First-principles data

| formula | symmetry | theory | result | measured |
|---|---|---|---|---|
| F$_{4}$K$_{2}$OTe | Cmcm | r2SCAN+rVV10 | mass density 3.68 g cm⁻³; energy relative to competing phases 10 meV atom⁻¹; cohesive energy 3.83 eV atom⁻¹ | - |
| BMgNiPt$_{2}$ | P-62m | r²SCAN | bulk modulus K 190 GPa | - |
| As$_{4}$Mg | P4$_{1}$2$_{1}$2 | r²SCAN | ΔH$_{f}$ -0.3 eV atom⁻¹ | formation enthalpy -126 kJ/mol (298 K) |
| ScAl | Fd-3m | GGA-PBE | magnetic moment per atom 0.0 μ_B/atom | - |
| CsO$_{2}$Sm | P6$_{3}$/mmc | GGA-PBE | volume 20 Å³/atom | volume 19.49 Å³/atom (diffraction) |
| Na$_{3}$NbSe$_{4}$ | P-43m | GGA-PBE | volume 46 Å³/atom | - |
| Cr$_{3}$MnS$_{6}$ | R3 | r²SCAN | volume 17 Å³/atom | - |
| CeHfO$_{4}$ | P-4m2 | r²SCAN | mass density 8.71 g cm⁻³; energy relative to competing phases 92 meV atom⁻¹; cohesive energy 7.28 eV atom⁻¹ | - |